formula	symmetry	case	functional	result	lab value
orthorhombic disilicon dinitride oxide	Cmc21	-	DFT-LDA	cell volume per atom 11.8 Å³/atom	volume = 11.70 Å³/atom (diffraction)
cubic elemental sodium	Im-3m	-	rVV10	density of electronic states g(E) within roughly 0.2 eV on either side of the Fermi level 0.453 states/eV per atom; average Fermi velocity 10.68 10⁵ m/s	-
hexagonal C5VW4	P-6m2	-	GGA-PBEsol	mass per unit volume 13.93 g cm⁻³; average nearest-neighbor distance 2.167 Å; lattice constant a 2.889 Å; c-axis lattice parameter 13.96 Å; average V-site bond length (6 nearest neighbors) 2.138 Å	-
tetragonal Cu2MnZr	P4mm	-	DFT-LDA	net spin moment 0.76 μ_B/atom	-
rhombohedral F6LiRh	R-3	-	GGA-PBE	cell volume per atom 13.3 Å³/atom	volume = 12.33 Å³/atom (diffraction)
orthorhombic Co5IrMoTa	Amm2	(001) biaxial strain, ε = +1%	SevenNet-0 (machine-learned potential)	strain energy 2.192 meV atom⁻¹; mean in-plane stress (negative in compression) 2.825 GPa	-
monoclinic HfN6Ti5	C2/m	(010) biaxial strain, ε = +1.6%	DFT-LDA	density of electronic states g(E) within roughly 0.4 eV on either side of the Fermi level 0.408 states/eV per atom; strain energy 9.056 meV atom⁻¹; mean in-plane stress (negative in compression) 9.508 GPa	-
tetragonal ordered In0.5Al0.5Sb	P-4m2	-	GW (G0W0@LDA)	calculated Eg (direct) 1.278 eV	-